Simulation summary

Task: estimate the r2SCAN result for Ag2HgGeS2Te2 (space group C2) (-3% uniaxial strain along [010]).
Answer: lattice constant a 13.56 Å, lattice constant b 5.795 Å, lattice constant c 6.035 Å, density 6.226 g/cm³, mean distance to the nearest neighbour 2.459 Å and shortest distance from Te to its first shell of neighbours 2.613 Å

Task: estimate the r2SCAN result for BeAgAuSiS4 (space group I-4, No. 82).
Answer: formation energy -0.59 eV per atom

Q: What does PBEsol give for LaTaO4 (space group Cmc21, No. 36) (uniaxial strain ∥ [010]: +2%)?
A: The lowest optical phonon at the zone centre (negative if imaginary) is 56.39 cm⁻¹, the mean electronic relative permittivity is 5.128 and the long-wavelength refractive index (mean over directions) is 2.264.
When unstrained LaTaO4 (monoclinic P21/c) is measured, the electronic permittivity is 4.63 (ceramic, 300 K, infrared reflectivity fit).

Q: What does PET-OMat-S (machine-learned potential) give for InAlAsSb (space group R3m, No. 160)?
A: The volume is 29.9 Å³ per atom.

Task: estimate the HISS+SOC result for ScYInGa (space group P4mm, No. 99).
Answer: density of states within about 0.2 eV of the Fermi level 0.442 states/eV per atom and mean Fermi velocity 5.059 10⁵ m/s

Task: estimate the HSE06 result for HfZrO4 (space group I41/a, No. 88).
Answer: theoretical band gap 5.98 eV

Q: What does PBE0-1/3 give for Na3MoO3F3 (space group R3)?
A: The theoretical smallest direct gap is 7.288 eV.

Q: What does PET-OMat-S (machine-learned potential) give for AlB2-type VB2 (space group P6/mmm)?
A: The formation energy is -0.73 eV per atom.
As measured, it has a formation enthalpy of -212.1 kJ/mol (298 K, solute-solvent drop calorimetry).

Q: What does HSE06 give for BaOsO3 (space group Pm-3m) (at 16 GPa)?
A: The theoretical band gap is 0.00 eV.
In the lab, BaOsO3 (Pm-3m) at ambient pressure shows a band gap of 0 eV (a metal, no gap).

Q: What does r2SCAN give for SrOs2O6 (space group P-31m, No. 162) (remark: without LO-TO splitting)?
A: The highest zone-center phonon is 671 cm⁻¹.

Task: estimate the SevenNet-0 (machine-learned potential) result for LiTeF6 (space group Fm-3m, No. 225).
Answer: longitudinal speed of sound in a polycrystal 4.293 km/s, transverse speed of sound in a polycrystal 2.366 km/s and elastic Debye temperature 307.5 K

Q: What does SevenNet-l3i5+D3(BJ) (machine-learned potential) give for ZrCl4 (space group I-42m) (at 8 GPa)?
A: The volume is 22.7 Å³ per atom.
As measured, ZrCl4 (P2/c) at ambient pressure has a volume of 27.82 Å³/atom (diffraction).